Simulation summary

cubic TiCuPtAl [F-43m, #216] by DFT (PBEsol) => formation energy per atom -0.72 eV/atom
orthorhombic SnCuS2 [Pmna, #53] by DFT (r2SCAN) => V/N 20.1 Å³/atom
tetragonal NbMoN [P4/nmm, #129] by DFT (PBEsol) (remark: without LO-TO splitting) => highest phonon wavenumber at q = 0 (without LO–TO splitting) 594 cm⁻¹
LaHBrI [R3m], at 0.5 GPa by HSE06+D3 => dilatation ΔV/V -3.081 %
orthorhombic HgSO4 [Pmn21, #31] by DFT (PBEsol) => arithmetic mean of the Voigt and Reuss shear moduli 20.01 GPa, polycrystalline Young's modulus (Hill) 54.58 GPa, Poisson's ratio νH in the Hill approximation 0.364, longitudinal wave speed cL in a polycrystal 3.821 km s⁻¹, S-wave velocity of the polycrystalline material 1.768 km s⁻¹
monoclinic TiV5C4N2 [C2, #5] by DFT (PBEsol) (remark: doubtful: it relaxed to a cell whose proportions differ from the given one's by over 8%) => mean density of states in a window of roughly ±0.4 eV centred on EF 0.565 states/eV per atom, arithmetic mean of the Voigt and Reuss shear moduli 211.6 GPa, polycrystalline Young's modulus (Hill) 518.8 GPa, highest zone-center phonon frequency of the computed cell 727.5 cm⁻¹, mixing energy relative to Ti3C2N and V3C2N in the Immm structure 2.679 meV atom⁻¹, Poisson's ratio νH in the Hill approximation 0.226
hexagonal V2NAs [P63/mmc, #194] by hybrid DFT (HSE06) => mean density of states in a window of roughly ±0.2 eV centred on EF 0.573 states/eV per atom
rhombohedral LiFeTi2O6 [R3, #146] by hybrid DFT (HSE06) (remark: not the ground state) => lowest zone-center optical phonon frequency (negative if imaginary) 206.5 cm⁻¹
BaRh2GeAs [I4mm] by MACE-MPA-0 (machine-learned potential) => c44 37.07 GPa, Poisson's ratio νH in the Hill approximation 0.283, longitudinal wave speed cL in a polycrystal 4.030 km s⁻¹, S-wave velocity of the polycrystalline material 2.217 km s⁻¹, Debye temperature derived from elastic moduli 262.2 K
hexagonal ZrGaSi [P-6m2, #187] by DFT (PBEsol) => mean density of states in a window of roughly ±0.2 eV centred on EF 0.615 states/eV per atom, avg. Fermi velocity vF 5.849 10⁵ m/s, direction-averaged Drude plasma frequency 6.290 eV, ħω_p,ab 5.960 eV, bare c-axis plasma frequency ωp,c 6.902 eV, mean ρ0 × λ over crystal directions 8.361 10⁻¹⁶ Ω m²
orthorhombic CdHg3ZnS5 [Imm2, #44], at p = 2 GPa by DFT (PBEsol) => lowest zone-center optical phonon frequency (negative if imaginary) 17.62 cm⁻¹
trigonal MgCdSTe [P3m1, #156] by PET-OMat-S+D3(BJ) (machine-learned potential) => lowest zone-center optical phonon frequency (negative if imaginary) 33.23 cm⁻¹
rhombohedral Ba2CuSi [R3m, #160] by DFT (r2SCAN) => intrinsic resistivity at 300 K 52.6 μΩ·cm
monoclinic Zn4S3Te [Cm, #8] by DD-RSH-CAM => computed band-gap energy 2.33 eV
hexagonal AgZn5 [P-62m, #189] by DFT-LDA => mean density of states in a window of roughly ±0.2 eV centred on EF 0.140 states/eV per atom
tetragonal SrNbNO2 [P4mm, #99] by DFT (PBEsol) (remark: doubtful: two programs disagree under PBEsol) => mean coefficient of linear thermal expansion at room temperature -1.232 ppm/K
LuTaS4 [C2/c], +1% uniaxial strain along [001] by HSE12+SOC => computed minimum direct band gap 1.701 eV, strain energy per atom 0.893 meV atom⁻¹, tension-positive uniaxial stress 1.367 GPa
cubic NaLi3HfS4 [P-43m, #215] by DFT (PBEsol) => bulk modulus B 23 GPa
Ga3NP2 [Imm2] by DFT (PBEsol) => V/N 16.8 Å³/atom
tetragonal MgZr2Ir3 [P4/mmm, #123] by r2SCAN+D3(BJ)-ATM => V/N 16.9 Å³/atom
orthorhombic TiNiAl2 [Cmcm, #63] by PET-OMat-S (machine-learned potential) (remark: without LO-TO splitting) => highest phonon wavenumber at q = 0 (without LO–TO splitting) 398 cm⁻¹
Cs2Pd2CoS4 [Fmmm] by MACE-MPA-0 (machine-learned potential) => V/N 27.6 Å³/atom
fluorite-type PtAl2 [Fm-3m, #225] by DFT (PBEsol) => V/N 17.1 Å³/atom; vs expt.: volume = 17.20 Å³/atom (diffraction)
Cs3Rb3Au4I2 [C2/m] by hybrid DFT (HSE06) => V/N 51.3 Å³/atom
tetragonal CdCo2P2 [I4/mmm, #139], -0.75% isotropic strain within the (100) plane by hybrid DFT (HSE06) (remark: without LO-TO splitting) => highest phonon wavenumber at q = 0 (without LO–TO splitting) 531 cm⁻¹
TiHfGe [P4/nmm] by DFT (r2SCAN) => formation energy per atom -0.44 eV/atom
Pt2CuGe [Cmmm] by DFT (PBEsol) (remark: without LO-TO splitting) => highest phonon wavenumber at q = 0 (without LO–TO splitting) 218 cm⁻¹
orthorhombic V6RuMo [Amm2, #38] by DFT (PBEsol) (remark: without LO-TO splitting) => highest phonon wavenumber at q = 0 (without LO–TO splitting) 314 cm⁻¹
monoclinic RaCaBr4 [C2/m, #12] by r2SCAN+D4 => static dielectric constant κ 16.4
tetragonal AgCu2I4 [P-42m, #111], -2.4% isotropic strain within the (001) plane by GFN1-xTB (tight binding) (remark: doubtful: the average over energy may be far from the value at the Fermi level itself, and can even change the other way) => mean density of states in a window of roughly ±0.2 eV centred on EF 1.114 states/eV per atom
orthorhombic Mg4SnTe5 [Immm, #71] by optB88-vdW => formation energy per atom -0.78 eV/atom
rhombohedral ScSbNi2O6 [R3, #146], -1% isotropic strain within the (11-20) plane by DFT (PBEsol) (remark: not the ground state) => lowest zone-center optical phonon frequency (negative if imaginary) 167.6 cm⁻¹